First-principles data

Crystal	expt.	Theory	Theoretical band gap Eg [eV]
B1 NaI	band gap = 5.9 eV (at an uncertain temperature)	PBEsol	3.61